Formula & Space group & Case & Theory & Result & experiment \\
\hline
FeMnPt$_{2}$ & Pmmm & - & PET-OMat-S (machine-learned potential) & heat of formation -0.27 eV per atom & - \\
ordered Na$_{2}$Mo$_{0.5}$W$_{0.5}$O$_{4}$ & F$\bar{4}$3m & uniaxial [110] strain of +2.4%, laterally clamped & HSE06@PBE & calculated E$_{g}$ (direct) 6.392 eV & - \\
vacancy-ordered double perovskite Cs2TeCl6 & Fm-3m & +1% biaxial strain in the (001) plane & LDA & average electron effective mass 0.64 m₀ & - \\
ordered CdSe$_{0.5}$Te$_{0.5}$ & P3m1 & -1.5% (0001) biaxial strain & GLLB-SC & calculated E$_{g}$ (direct) 0.663 eV & - \\
3C-SiC & F-43m & +4.5% shear strain between [001] and [110] & HSE06@PBE & calculated E$_{g}$ 2.03 eV & unstrained SiC (3C, F-43m): band gap 2.36 eV (300 K) \\
alpha-MnTe & P63/mmc & no spin & GGA-PBEsol & density of states within about 0.4 eV of the Fermi energy 1.135 states/eV per atom; energy difference ΔE with respect to the ferromagnetically initialised state 138.3 meV per Mn atom & - \\
ordered W$_{0.75}$Mo$_{0.25}$SSe & Cm & +1.6% biaxial (100) strain at constant perpendicular cell length & PBE+D3(BJ) & m$_{h}$* (harmonic average over directions) 0.729 m₀; strain energy 7.329 meV atom⁻¹; mean in-plane normal stress in the tension-positive convention 3.950 GPa & - \\
WZ aluminium arsenide & - & - & GW (G0W0@PBE) & calculated E$_{g}$ 2.37 eV & AlAs (cubic, F-43m): band gap 2.16 eV (indirect) \\
NaLiS2 & P3m1 & +1.5% biaxial strain in the (0001) plane & HSE06@PBE & calculated E$_{g}$ (direct) 2.360 eV & - \\
2H-copper(I) gallium oxide & P6$_{3}$/mmc & +3% (0001) biaxial strain & GW (G0W0@PBE) & calculated E$_{g}$ (direct) 2.505 eV & unstrained CuGaO2 (Pna21): band gap 1.47 eV (powder, diffuse reflectance absorption edge) \\
InN$_{3}$Sc$_{2}$ & C2/m & shear strain of +1.5% between the [010] and [100] directions & GGA-PBEsol & strain energy 1.170 meV atom⁻¹; σ$_{shear}$ 2.138 GPa & - \\
ordered BiSbSe$_{1.5}$Te$_{1.5}$ & Cm & - & SevenNet-0+D3(BJ) (machine-learned potential) & heat of formation -0.26 eV per atom & - \\
B$_{4}$K$_{2}$MnO$_{9}$ & C2 & - & PBE+U & heat of formation -2.52 eV per atom & - \\
spinel CdCr2O4 & Fd-3m & spins alternating (001) planes & GGA-PBEsol & atomic volume 11.2 Å³ per atom & CdCr2O4 (Fd-3m): volume 11.34 Å³/atom (diffraction) \\
ZnCdPb2O4 & P4mm & - & r2SCAN+rVV10 & calculated E$_{g}$ (direct) 1.854 eV & - \\
GaMnOsPt & R3m & uniaxial [0001] strain of +4.5%, laterally clamped & GGA-PBE & magnetic moment 0.00 μB/atom & - \\